First-principles data

defect chalcopyrite Hg$_2$Se$_4$Sn by hybrid DFT (HSE06) -> theoretical lowest direct bandgap 1.09 eV, ρ 6.78 g/cc; vs measured: density 7.13 g/cm³ (thiogallate (defect chalcopyrite), calculated from lattice parameters, X-ray)
CsF$_6$Sb [Fm$\bar{3}$m, No. 225] by hybrid DFT (HSE06) -> theoretical lowest direct bandgap 8.12 eV
ClPtTe [P$\bar{1}$, No. 2] by hybrid DFT (HSE06) -> theoretical lowest direct bandgap 1.50 eV
Ac$_2$Ba$_4$GeTe$_5$ [P$\bar{3}$m1, No. 164] by hybrid DFT (HSE06) -> theoretical lowest direct bandgap 0.67 eV
NbO$_6$Sr$_2$Y [Fm$\bar{3}$m, No. 225] by hybrid DFT (HSE06) -> theoretical lowest direct bandgap 4.53 eV; vs measured: NbO6Sr2Y (P21/c): band gap 3.9 eV (powder, diffuse reflectance)
CoF$_6$Ni [P$\bar{1}$, No. 2] by r²SCAN+U -> theoretical lowest direct bandgap 1.57 eV
Rb2PdF6 [Fm-3m] by hybrid DFT (HSE06) -> theoretical lowest direct bandgap 4.61 eV
Cs$_2$CuH$_3$ [P6$_3$/mmc, No. 194] by HSEsol -> theoretical lowest direct bandgap 3.15 eV, ρ 3.82 g/cc, E$_{hull}$ (compound itself excluded from the hull) 41 meV atom⁻¹